Task: estimate the PBE0@PBE result for cubic sodium hexafluoroantimonate (NaSbF6) (space group #225).
Answer: computed band-gap energy 8.33 eV

Q: What does HSE06 give for trigonal B2NSb (space group #156)?
A: The computed band-gap energy is 0.00 eV.

In experiments on unstrained GaP (cubic, F-43m), the band gap is 2.26 eV (300 K).
Q: What does optB88-vdW give for cubic gallium phosphide (GaP) (space group #216) (on the lattice of GaAs)?
A: The computed band-gap energy is 0.27 eV.

Task: estimate the r2SCAN result for Sr2TiSnO6 (space group P4/mmm) (at 8 GPa).
Answer: computed band-gap energy 3.47 eV

Experimentally, Si0.5Ge0.5 (alloy, amorphous) has an optical gap of 1.43 eV (film, hydrogenated a-Si,Ge:H, about 50 at.% Ge, magnetron sputtered, Tauc plot).
Q: What does HSE06@PBE give for trigonal ordered Si0.5Ge0.5 (space group #156)?
A: The computed band-gap energy is 1.12 eV.

Task: estimate the GW (G0W0 from PBE) result for orthorhombic yttrium orthoaluminate (YAlO3) (space group #74).
Answer: computed band-gap energy 6.37 eV

Task: estimate the WC result for trigonal ordered Ge0.875Si0.125 (space group #156) (+3% biaxial strain in the (0001) plane).
Answer: computed band-gap energy 0.00 eV

Task: estimate the PBE result for rhombohedral ordered CdSn0.5Ge0.5O3 (space group #146) (+0.5% biaxial strain in the (0001) plane).
Answer: computed band-gap energy 0.55 eV

Q: What does PW91 give for W2GeSiO8 (space group Pmmm)?
A: The computed band-gap energy is 0.00 eV.

Q: What does WC give for tetragonal Cu2Ge2Sr (space group #139)?
A: The computed band-gap energy is 0.00 eV.

Task: estimate the rSCAN result for trigonal Al8N5P3 (space group #156).
Answer: computed band-gap energy 0.00 eV

In experiments on BN (F-43m), the band gap is 6.4 eV (cubic).
Q: What does HSE06@PBE give for c-boron nitride?
A: The computed band-gap energy is 5.87 eV.

As measured, HgCl (I4/mmm) has a band gap of 3.5 eV.
Q: What does rev-vdW-DF2 give for calomel (mercurous chloride)?
A: The computed band-gap energy is 2.25 eV.

Measurements on AlGaO3 (alloy, R-3c) find a band gap of 6.45 eV (film, XPS energy-loss onset).
Q: What does LDA give for rhombohedral AlGaO3 (space group #161) (-1.5% uniaxial strain along [0001])?
A: The computed band-gap energy is 3.84 eV.

Task: estimate the PBEsol result for AgInCuSn (space group Pm) (-3% uniaxial strain along [001]).
Answer: computed band-gap energy 0.00 eV

Experiment gives CuGaO2 (phase not stated) an optical gap of 3.6 eV (direct absorption edge, at F and L points).
Q: What does HSE06 give for trigonal copper gallium oxide (CuGaO2) (space group #156)?
A: The computed band-gap energy is 0.00 eV.

Q: What does HSE06@PBE give for cubic ordered CsIn0.5Al0.5Cl3 (space group #225) (on the lattice of Cs2InAlBr6)?
A: The computed band-gap energy is 4.13 eV.

Q: What does AM05 give for orthorhombic ordered Ge0.375Si0.625 (space group #25) (+3% biaxial strain in the (001) plane)?
A: The computed band-gap energy is 0.00 eV.

As measured, Cd2PbO4 (amorphous) has an optical gap of 1.8 eV.
Task: estimate the PBEsol result for Cd2PbO4 (space group Pbam).
Answer: computed band-gap energy 0.00 eV

Q: What does optB88-vdW give for orthorhombic AuCuSn8 (space group #21) (+2% uniaxial strain along [100])?
A: The computed band-gap energy is 0.00 eV.

Measurements on Al2GaN3 (alloy, P63mc) find a band gap of 4.87 eV (film, optical transmittance and reflectance).
Task: estimate the HSE06@PBE result for orthorhombic Al2GaN3 (space group #71) (+1.6% uniaxial strain along [100]).
Answer: computed band-gap energy 3.97 eV

Task: estimate the PBE result for Mg3ZnO4 (space group Cmmm).
Answer: computed band-gap energy 3.17 eV

Measurements on CoAl (Pm-3m) find a band gap of 0 eV (metallic, no gap).
Task: estimate the LDA result for CoAl (space group R-3m) (spins ferromagnetic).
Answer: computed band-gap energy 0.00 eV

Task: estimate the r2SCAN result for a 2D slab of GeRhS6SnV.
Answer: computed band-gap energy 0.44 eV